Computed values

tetragonal V5Se4 in No. 87, Si on the vanadium site (Si_{V}) (12-fold site), 1/15 substitution; PBEsol; density of states within about 0.4 eV of the Fermi level: 0.851 states/eV per atom
cubic La5Ru3Ga2 in No. 199, Sn on the Ga site (Sn_{Ga}), 1/8 substitution; r2SCAN; substitution energy: -0.18 eV
triclinic Sr3LaTa2Fe2O12 in No. 1, F on the O site (F_{O}) (site 3 of 12), 8.33% F doping; HSE12s; net spin moment of the cell: 8 μB; largest spin moment on one atom: 3.625 μB
NbZnGa in P4/nmm, (001) surface, 13.6 Å film; r2SCAN+SOC; surface energy: 2.10 J/m2
Ni2B in Fm-3m; HSE06; calculated band gap: 0.00 eV; vs measured: Ni2B (I4/mcm): band gap = 0 eV (metallic, no gap)
tetragonal Ag2ZnGeTe4 in No. 82, Ga on the Ge site (Ga_{Ge}), 1/4 substitution; HSE06; substitution energy: -0.30 eV
monoclinic calcium hexafluorotitanate in No. 12; HSE06; formation energy: -3.83 eV/atom
tetragonal CaMg4Ag2 in No. 136, neutral vacant Ca site (Va_{Ca}), 28-atom cell, chemical potentials of the pure elements; HSE06 (remark: doubtful: it includes the strain energy of another functional's geometry); formation energy: 2.46 eV
MgNb2Ir3 in P4/mmm, (110) surface, 8.2 Å film; r2SCAN; calculated band gap: 0.00 eV
Heusler FeCo2Ge in No. 225, Pt on the Ge site (Pt_{Ge}), 25% Pt doping; HSE06; density of states within about 0.4 eV of the Fermi level: 0.237 states/eV per atom; spin polarisation near the Fermi level: -10.43 %; net spin moment of the cell: 27.37 μB; largest spin moment on one atom: 3.412 μB
TaTi5WCo5 in Imm2; PBEsol; formation energy: -0.31 eV/atom
Mg3Au2Zn4 in C2/m; r2SCAN; lattice constant a: 12.82 Å; lattice constant b: 4.248 Å; lattice constant c: 6.173 Å; density: 7.618 g/cm³; mean distance to the nearest neighbour: 2.618 Å; β of the conventional cell: 109.2 °
Ta5Nb2 in I4/mmm, (101) surface, 9.7 Å film; r2SCAN; mean distance to the nearest neighbour: 2.762 Å; distance between the film's outermost nuclei: 8.889 Å; shortest distance between two atoms: 2.704 Å
AgCu2Al in Pmmn; EAM (force field); volume: 14.7 Å³/atom
(001)-oriented triclinic BaNi3Ga2 surface in No. 2, 13.9-Å-thick slab; SOGGA; work function: 3.08 eV
rhombohedral TaIrCoAl in No. 160, neutral antisite Co on the Ir sublattice (Co_{Ir}), 32-atom cell, chemical potentials of the pure elements; r2SCAN (remark: doubtful: it includes the strain energy of another functional's geometry); formation energy: 1.18 eV
cubic Fr2KAgF6 in No. 225, neutral vacant Fr site (Va_{Fr}), 30-atom cell, chemical potentials of the pure elements; r2SCAN; formation energy: 5.08 eV
monoclinic KBiSSe in No. 8; TM; calculated band gap: 1.43 eV
(010)-oriented monoclinic ordered In0.6Al0.4P surface in No. 12, 7.5-Å-thick slab; PBEsol; work function: 4.81 eV
rhombohedral Ca4ZnSn2 in No. 166, As on the Sn site (As_{Sn}), 1/8 substitution; SOGGA (remark: doubtful); net spin moment of the cell: 0.247 μB; largest spin moment on one atom: 0.005 μB
trigonal ZrSnPt3Se10 in No. 156, neutral vacant Se site (Va_{Se}) (site 5 of 10), supercell of 45 atoms; r2SCAN+D3(BJ)-ATM; density of states within about 0.4 eV of the Fermi level: 0.131 states/eV per atom
tetragonal WFeCo2 in No. 123, Au on the Fe site (Au_{Fe}), 1/8 substitution; SevenNet-0 (machine-learned potential); substitution energy: 2.09 eV
(110)-oriented cubic RhZnSn surface in No. 216, 4.3-Å-thick slab; HISS (remark: doubtful: it includes the strain energy of another functional's geometry); surface energy: 1.12 J/m2
tetragonal WRhPt in No. 107; r2SCAN+rVV10; density of states within about 0.2 eV of the Fermi level: 0.706 states/eV per atom; mean Fermi velocity: 5.317 10⁵ m/s
triclinic Zn3AsPO8 in No. 1; vdW-DF-cx (remark: doubtful: it includes the strain energy of another functional's geometry); energy of mixing from Zn3P2O8 and Zn3As2O8 in the P-1 structure: -1.750 meV/atom
tetragonal CoNi3Pt4 in No. 139; PBEsol; volume: 12.9 Å³/atom
orthorhombic CaScCuS2Te in No. 63; GAM; calculated gap between filled and empty levels: 0.146 eV
NbMo in P4/nmm; PBEsol; elastic constant C33: 387.1 GPa; elastic constant C44: 65.00 GPa; Poisson's ratio (Hill average): 0.340; longitudinal speed of sound in a polycrystal: 5.964 km/s; transverse speed of sound in a polycrystal: 2.940 km/s; elastic Debye temperature: 387.7 K; vs measured: Nb0.5Mo0.5 (alloy, bcc, Im-3m): Debye temperature = 380 K (calorimetric)
trigonal VW4CN4 in No. 156, neutral vacant W site (Va_{W}) (site 4 of 4), 40-atom cell, chemical potentials of the pure elements; PET-MAD-S 1.6 (machine-learned potential); formation energy: -1.47 eV
Gd2S3-type scandium oxide; MACE-MPA-0 (machine-learned potential); volume: 10.7 Å³/atom; vs measured: Sc2O3 (Ia-3): volume = 11.92 Å³/atom (diffraction)
tetragonal BeZnSn2As4 in No. 82; PBEsol; mean electron effective mass: 0.04 m_e
(110)-oriented tetragonal Sc4CoCu3 surface in No. 123, 11.2-Å-thick slab; HISS (remark: doubtful: it includes the strain energy of another functional's geometry); surface energy: 1.54 J/m2